G0W0 from r2SCAN gives InTaCl<sub>3</sub> (R-3) an onset of fast impact ionization (II) by conduction electrons in one-shot GW of 2.4 eV, a hole energy at the onset of rapid impact ionization from G₀W₀ of 2.4 eV, a G0W0 electron lifetime at 15 eV above the CBM of 0.54 fs and a calculated G0W0 band gap used for the impact ionization rates of 1.26 eV.

r2SCAN gives HgSi<sub>2</sub>O<sub>5</sub> (P2<sub>1</sub>/c) an average volume per atom of 15.9 Å³/atom.

r2SCAN, from the optical spectrum gives Ba<sub>4</sub>FeZnN<sub>2</sub> (P4/mmm) an intraband plasma frequency of 2.86 eV.

r2SCAN+U gives Mg<sub>2</sub>MnF<sub>6</sub> (P4<sub>2</sub>/mnm) (remark: the magnetic order is undecided) a net magnetization of 0.56 μ_B/atom.

r2SCAN gives In(TeO<sub>3</sub>)F (P2<sub>1</sub>/c) a ρ of 5.77 g/cm³, a signed distance to the hull of all other phases (positive above) of -17 meV/atom and a cohesive energy (E<sub>coh</sub>) of 4.06 eV per atom.

MPB, on r2SCAN with the gap of HSE06 predicts that SnGe2O6 (P-31m) has a short-wavelength limit of anomalous group-velocity dispersion in a waveguide of 595 nm.

r2SCAN+rVV10 predicts that Li<sub>2</sub>CaYPd<sub>2</sub>SnSb (P-4m2) has an enthalpy of formation of -0.85 eV per atom.

r2SCAN predicts that Y<sub>6</sub>C<sub>2</sub>O<sub>2</sub>N (P-3m1) has a smallest principal plasma frequency of 1.47 eV, an ω<sub>p</sub> (maximum over directions) of 3.70 eV, a plasma frequency along the a axis of 3.70 eV, an ω<sub>p</sub>,b of 3.70 eV, a plasma energy along the c direction of 1.47 eV and an rms Fermi velocity of 5.29 10⁵ m/s.

phonons at Γ and the response to a field (r2SCAN+U+rVV10) predicts that CuTeCl5 (P4/n) has an ε<sub>s</sub> (AMSET input) of 9.8 and an effective polar-optical-phonon (POP) energy of 25 meV.

r2SCAN+rVV10 predicts that ZnCoS2 (Pmc21) has a G-modulus of 34 GPa and a Young's modulus E of 88 GPa.

r2SCAN gives an IrAlSi<sub>6</sub>(11-20) slab (R-3m) a WF of 4.73 eV.

HSE06 predicts that LiBeSb (R3m) has a calculated smallest valence-to-conduction band separation at the same k-point of 1.97 eV and a calculated band-gap energy (incl. SOC) of 1.24 eV.

r2SCAN gives Cs<sub>2</sub>Hg<sub>2</sub>CdSe<sub>3</sub>S (C2/m) an enthalpy of formation of -0.85 eV per atom.

r2SCAN+U+rVV10 predicts that Cu<sub>2</sub>SiC<sub>2</sub>O<sub>2</sub>F<sub>6</sub> (P-3) has a G-modulus of 3 GPa and a Young's modulus E of 9 GPa.

r2SCAN+rVV10 gives CuZn<sub>2</sub>GaS<sub>4</sub> (I-4) an average volume per atom of 18.8 Å³/atom. As measured, CuZn2GaS4 (I-42m) has a volume of 19.03 Å³/atom (299 K, diffraction).

DD-r2SCANH with spin-orbit coupling predicts that Tl<sub>2</sub>Ba<sub>2</sub>Mg<sub>11</sub>Sb<sub>2</sub>F<sub>34</sub> (P-1) has a calculated band gap of 7.96 eV.